1. LaRuFeSi₂ (I4̄m2): HSE atomic volume 17 Å³ per atom
2. Sb₄Ta₂O₁₁ (P1̄): SevenNet-0 (machine-learned potential) min. optical phonon freq. at Γ (imag. as negative) 37.71 1/cm
3. Ga₄BAs₄Sb (R3m): vdW-DF2 electronic density of states near the Fermi level (within about 0.2 eV) 0.057 states/eV per atom
4. CrOs₃ (Pmmn): MACE-MPA-0 (machine-learned potential) min. optical phonon freq. at Γ (imag. as negative) 109.5 1/cm
5. VNi₅ (C2/m): HSEsol electronic density of states near the Fermi level (within about 0.2 eV) 0.495 states/eV per atom
6. Ba₂CoCuN₂ (Pmmm): GGA-PBEsol E_f -0.4 eV atom⁻¹
7. V₂SiGe (Pmc2₁): GGA-PBEsol E_f -0.3 eV atom⁻¹
8. NbCuCo (P6₃/mmc): SevenNet-l3i5 (machine-learned potential) (remark: doubtful: it relaxed to a cell whose proportions differ from the given one's by over 8%) atomic volume 14 Å³ per atom
9. CoAlGe (P4/nmm): MACE-MPA-0 (machine-learned potential) atomic volume 14 Å³ per atom
10. CoCrRhSe₄ (Cm), 120° spin spiral: HSE highest spin magnetic moment among all atomic sites 2.995 μ_B
11. HgMg4S5 (I-4): r²SCAN E_f -1.4 eV atom⁻¹
12. chalcopyrite AgInSe2 (I-42d), +2.4% uniaxial strain along [001]: SevenNet-l3i5 (machine-learned potential) atomic volume 29 Å³ per atom [expt.: unstrained AgInSe2 (I-42d): volume = 27.27 Å³/atom (diffraction)]